Simulation summary

DFT-PBEsol gives BiTe [#225] a DOS near E$_{F}$ (about ±0.2 eV) of 0.772 states/eV per atom and an average band velocity magnitude at E$_{F}$ of 12.28 10⁵ m/s.

DFT-PBE predicts that Nb$_{3}$Mg [#223] has a DOS near E$_{F}$ (about ±0.2 eV) of 1.502 states/eV per atom.

DFT-PBE gives TiAgPt2 [P4/mmm] a DOS near E$_{F}$ (about ±0.2 eV) of 1.059 states/eV per atom, an average band velocity magnitude at E$_{F}$ of 2.158 10⁵ m/s, a DOS spin polarization near E$_{F}$ of 52.17 % and a maximum local spin moment of 0.459 μB.

DFT (LDA) gives Sc$_{2}$CN [#123] a DOS near E$_{F}$ (about ±0.2 eV) of 0.415 states/eV per atom and an average band velocity magnitude at E$_{F}$ of 5.512 10⁵ m/s.

DFT-r2SCAN predicts that TiRuCN [#186] (at 4 GPa) has a DOS near E$_{F}$ (about ±0.2 eV) of 0.419 states/eV per atom.

DFT-PBE gives HfW2MoN4 [P-3m1] (+1.2% biaxial strain in the (11-20) plane) a DOS near E$_{F}$ (about ±0.2 eV) of 0.364 states/eV per atom.

DFT (LDA) predicts that L10 PtFe (+1% biaxial strain in the (001) plane) has a DOS near E$_{F}$ (about ±0.2 eV) of 0.761 states/eV per atom, an average band velocity magnitude at E$_{F}$ of 4.400 10⁵ m/s, a DOS spin polarization near E$_{F}$ of -18.06 %, a maximum local spin moment of 2.694 μB, an E(ε) − E(0) of 2.909 meV/atom and a mean in-plane stress (negative in compression) of 3.620 GPa. Measurements on PtFe (P4/mmm) find an ordered moment of 2.8 μB (for Fe, by neutron diffraction, on a bulk sample).

DFT-PBE predicts that ZnSn$_{2}$MgO$_{4}$ [#47] (on the lattice of MgCd2ZnO4) has a DOS near E$_{F}$ (about ±0.2 eV) of 0.283 states/eV per atom.